At the PET-MAD-S 1.6 (machine-learned potential) level, monoclinic MgCd2SeTe2 (space group Cm) (P = 4 GPa) shows a direction-averaged lattice contribution to the thermal conductivity at 300 K of 2.414 W/mK and an average lattice thermal conductivity of the isotopically pure crystal at 300 K of 2.438 W/mK. According to PET-OMat-S (machine-learned potential), CdAs2 (space group I4122) (-2.4% uniaxial strain along [110]) has a direction-averaged lattice contribution to the thermal conductivity at 300 K of 2.041 W/mK, a lattice thermal conductivity perpendicular to the c axis at 300 K of 1.517 W/mK, a c-axis component of the lattice thermal conductivity tensor at 300 K of 3.089 W/mK and an average lattice thermal conductivity of the isotopically pure crystal at 300 K of 2.051 W/mK. At the r2SCAN level, rock-salt GaN (space group Fm-3m) (remark: doubtful: two programs disagree under PBEsol) shows a direction-averaged lattice contribution to the thermal conductivity at 300 K of 12.53 W/mK and an average lattice thermal conductivity of the isotopically pure crystal at 300 K of 12.59 W/mK. When GaN (P63mc) is measured, the thermal conductivity is 2.2 W/(cm K) (n-type). According to PET-OMat-S (machine-learned potential), γ-P3N5 (space group Imm2) (at 16 GPa) has a direction-averaged lattice contribution to the thermal conductivity at 300 K of 106.7 W/mK and an average lattice thermal conductivity of the isotopically pure crystal at 300 K of 107.0 W/mK. At the PET-OMat-S (machine-learned potential) level, tetragonal GaAl2P3 (space group I-4m2) (P = 1 GPa) shows a direction-averaged lattice contribution to the thermal conductivity at 300 K of 42.16 W/mK, a lattice thermal conductivity perpendicular to the c axis at 300 K of 47.10 W/mK and an average lattice thermal conductivity of the isotopically pure crystal at 300 K of 43.10 W/mK. At the r2SCAN level, wurtzite BeSe shows a direction-averaged lattice contribution to the thermal conductivity at 300 K of 82.79 W/mK, a lattice thermal conductivity perpendicular to the c axis at 300 K of 83.31 W/mK, a c-axis component of the lattice thermal conductivity tensor at 300 K of 81.75 W/mK and an average lattice thermal conductivity of the isotopically pure crystal at 300 K of 192.6 W/mK. According to PBEsol, cubic BaTe (space group Pm-3m) (remark: doubtful: two programs disagree under PBEsol) has a direction-averaged lattice contribution to the thermal conductivity at 300 K of 1.700 W/mK and an average lattice thermal conductivity of the isotopically pure crystal at 300 K of 1.707 W/mK. At the PET-MAD-S 1.6+D3(BJ) (machine-learned potential) level, tetragonal Ga8Sb5As3 (space group I-4m2) shows a direction-averaged lattice contribution to the thermal conductivity at 300 K of 21.65 W/mK, a lattice thermal conductivity perpendicular to the c axis at 300 K of 21.43 W/mK, a c-axis component of the lattice thermal conductivity tensor at 300 K of 22.10 W/mK and an average lattice thermal conductivity of the isotopically pure crystal at 300 K of 22.02 W/mK. At the PET-OMat-S (machine-learned potential) level, YNiSb (space group F-43m) shows a direction-averaged lattice contribution to the thermal conductivity at 300 K of 8.075 W/mK and an average lattice thermal conductivity of the isotopically pure crystal at 300 K of 8.299 W/mK. In experiments on it, the thermal conductivity is 2.3 W/(m K) (300 K, lattice part). According to PET-MAD-S 1.6 (machine-learned potential), orthorhombic GaBN2 (space group Pmc2_1) has a direction-averaged lattice contribution to the thermal conductivity at 300 K of 69.86 W/mK and an average lattice thermal conductivity of the isotopically pure crystal at 300 K of 75.15 W/mK. At the PBEsol level, spinel Zr3N4 (remark: doubtful) shows a direction-averaged lattice contribution to the thermal conductivity at 300 K of 9.472 W/mK and an average lattice thermal conductivity of the isotopically pure crystal at 300 K of 9.575 W/mK. According to r2SCAN, rhombohedral GaAl4N5 (space group R3m) (P = 4 GPa) has a direction-averaged lattice contribution to the thermal conductivity at 300 K of 153.1 W/mK, a lattice thermal conductivity perpendicular to the c axis at 300 K of 194.7 W/mK and an average lattice thermal conductivity of the isotopically pure crystal at 300 K of 159.3 W/mK. According to r2SCAN, K2Li2SSe (space group P4mm) has a direction-averaged lattice contribution to the thermal conductivity at 300 K of 2.701 W/mK, a lattice thermal conductivity perpendicular to the c axis at 300 K of 3.269 W/mK, a c-axis component of the lattice thermal conductivity tensor at 300 K of 1.566 W/mK and an average lattice thermal conductivity of the isotopically pure crystal at 300 K of 2.748 W/mK. According to PET-OMat-S (machine-learned potential), trigonal BeZnTe2 (space group P3m1) (ε_biax = -1.5% in the (0001) plane) has a direction-averaged lattice contribution to the thermal conductivity at 300 K of 18.65 W/mK, a lattice thermal conductivity perpendicular to the c axis at 300 K of 19.95 W/mK, a c-axis component of the lattice thermal conductivity tensor at 300 K of 16.05 W/mK and an average lattice thermal conductivity of the isotopically pure crystal at 300 K of 20.30 W/mK. According to PET-OMat-S (machine-learned potential), tetragonal ZnAl2GeN4 (space group I-42m) has a direction-averaged lattice contribution to the thermal conductivity at 300 K of 62.34 W/mK, a lattice thermal conductivity perpendicular to the c axis at 300 K of 65.81 W/mK, a c-axis component of the lattice thermal conductivity tensor at 300 K of 55.41 W/mK and an average lattice thermal conductivity of the isotopically pure crystal at 300 K of 68.13 W/mK. According to r2SCAN, wurtzite MgTe has a direction-averaged lattice contribution to the thermal conductivity at 300 K of 16.14 W/mK, a lattice thermal conductivity perpendicular to the c axis at 300 K of 15.07 W/mK, a c-axis component of the lattice thermal conductivity tensor at 300 K of 18.27 W/mK and an average lattice thermal conductivity of the isotopically pure crystal at 300 K of 17.04 W/mK. At the r2SCAN level, B4 MgO shows a direction-averaged lattice contribution to the thermal conductivity at 300 K of 111.5 W/mK, a lattice thermal conductivity perpendicular to the c axis at 300 K of 103.0 W/mK, a c-axis component of the lattice thermal conductivity tensor at 300 K of 128.3 W/mK and an average lattice thermal conductivity of the isotopically pure crystal at 300 K of 124.1 W/mK. In experiments on MgO (Fm-3m), the thermal conductivity is 52 W/(m K) (300 K, handbook value) and the thermal conductivity is 36 W/(m K) (approximate value). In experiments on MgO (cubic, Fm-3m), the thermal conductivity is 37.7 W/(m K) (311 K). According to PET-OMat-S (machine-learned potential), orthorhombic CaO2 (space group Immm) has a direction-averaged lattice contribution to the thermal conductivity at 300 K of 9.854 W/mK and an average lattice thermal conductivity of the isotopically pure crystal at 300 K of 9.942 W/mK. At the PBEsol level, rock-salt MgSe shows a direction-averaged lattice contribution to the thermal conductivity at 300 K of 11.99 W/mK and an average lattice thermal conductivity of the isotopically pure crystal at 300 K of 12.35 W/mK. According to r2SCAN, orthorhombic Mg2ZnO3 (space group Cmc2_1) has a direction-averaged lattice contribution to the thermal conductivity at 300 K of 29.05 W/mK and an average lattice thermal conductivity of the isotopically pure crystal at 300 K of 30.84 W/mK. According to r2SCAN, NiAs-type BaO has a direction-averaged lattice contribution to the thermal conductivity at 300 K of 4.732 W/mK, a lattice thermal conductivity perpendicular to the c axis at 300 K of 4.447 W/mK, a c-axis component of the lattice thermal conductivity tensor at 300 K of 5.303 W/mK and an average lattice thermal conductivity of the isotopically pure crystal at 300 K of 4.744 W/mK. When BaO (Fm-3m) is measured, the thermal conductivity is 3 W/(m K) (300 K, experimental value quoted from Landolt-Börnstein), the thermal conductivity is 2.3 W/(m K) (300 K) and the thermal conductivity is 3 W/(m K) (ceramic, 298 K). According to PET-MAD-S 1.6 (machine-learned potential), tetragonal ZnAl2Te4 (space group P-42m) has a direction-averaged lattice contribution to the thermal conductivity at 300 K of 8.169 W/mK, a lattice thermal conductivity perpendicular to the c axis at 300 K of 8.848 W/mK, a c-axis component of the lattice thermal conductivity tensor at 300 K of 6.811 W/mK and an average lattice thermal conductivity of the isotopically pure crystal at 300 K of 8.515 W/mK. According to r2SCAN, Ga3AlSb4 (space group P-43m) has a direction-averaged lattice contribution to the thermal conductivity at 300 K of 40.59 W/mK and an average lattice thermal conductivity of the isotopically pure crystal at 300 K of 41.51 W/mK. At the PBEsol level, MgHg3S4 (space group P-4m2) (remark: doubtful: two programs disagree under PBEsol) shows a direction-averaged lattice contribution to the thermal conductivity at 300 K of 1.453 W/mK, a lattice thermal conductivity perpendicular to the c axis at 300 K of 1.709 W/mK and an average lattice thermal conductivity of the isotopically pure crystal at 300 K of 1.465 W/mK. At the PET-MAD-S 1.6 (machine-learned potential) level, orthorhombic InAl3AsP3 (space group Amm2) shows a direction-averaged lattice contribution to the thermal conductivity at 300 K of 29.27 W/mK and an average lattice thermal conductivity of the isotopically pure crystal at 300 K of 29.32 W/mK. According to PET-OMat-S (machine-learned potential), CdSb-type ZnAs (P = 16 GPa) has a direction-averaged lattice contribution to the thermal conductivity at 300 K of 3.016 W/mK and an average lattice thermal conductivity of the isotopically pure crystal at 300 K of 3.035 W/mK. As measured, ZnAs (Pbca) at ambient pressure has a thermal conductivity of 2 W/(m K) (295 K, total conductivity measured at 2-400 K). According to r2SCAN, zircon-type LuVO4 has a direction-averaged lattice contribution to the thermal conductivity at 300 K of 7.163 W/mK, a lattice thermal conductivity perpendicular to the c axis at 300 K of 6.881 W/mK, a c-axis component of the lattice thermal conductivity tensor at 300 K of 7.729 W/mK and an average lattice thermal conductivity of the isotopically pure crystal at 300 K of 7.170 W/mK. In experiments on it, the thermal conductivity is 7.96 W/(m K) (zircon type, along a), the thermal conductivity is 7.5 W/(m K) (single crystal, along a, undoped, approximate literature average) and the thermal conductivity is 9.77 W/(m K) (zircon type, along c). According to PBEsol, LiBa2AgP2 (space group P-6m2) (remark: doubtful: two programs disagree under PBEsol) has a direction-averaged lattice contribution to the thermal conductivity at 300 K of 2.533 W/mK, a lattice thermal conductivity perpendicular to the c axis at 300 K of 2.800 W/mK, a c-axis component of the lattice thermal conductivity tensor at 300 K of 1.998 W/mK and an average lattice thermal conductivity of the isotopically pure crystal at 300 K of 2.548 W/mK. At the PET-OMAD-S (machine-learned potential) level, Sr2SeTe (space group R-3m) shows a direction-averaged lattice contribution to the thermal conductivity at 300 K of 6.554 W/mK, a lattice thermal conductivity perpendicular to the c axis at 300 K of 6.202 W/mK, a c-axis component of the lattice thermal conductivity tensor at 300 K of 7.257 W/mK and an average lattice thermal conductivity of the isotopically pure crystal at 300 K of 6.761 W/mK. At the PBEsol level, GaAs shows a direction-averaged lattice contribution to the thermal conductivity at 300 K of 37.65 W/mK and an average lattice thermal conductivity of the isotopically pure crystal at 300 K of 38.43 W/mK. In experiments on GaAs (F-43m), the thermal conductivity is 0.455 W/(cm K). At the r2SCAN level, LiCaN (space group Pnma) shows a direction-averaged lattice contribution to the thermal conductivity at 300 K of 8.901 W/mK and an average lattice thermal conductivity of the isotopically pure crystal at 300 K of 9.051 W/mK. According to PET-OMat-S (machine-learned potential), tetragonal Al2BP2As (space group I-4m2) ([100] axis strained uniaxially by +1%) has a direction-averaged lattice contribution to the thermal conductivity at 300 K of 23.88 W/mK, a lattice thermal conductivity perpendicular to the c axis at 300 K of 27.97 W/mK and an average lattice thermal conductivity of the isotopically pure crystal at 300 K of 23.99 W/mK.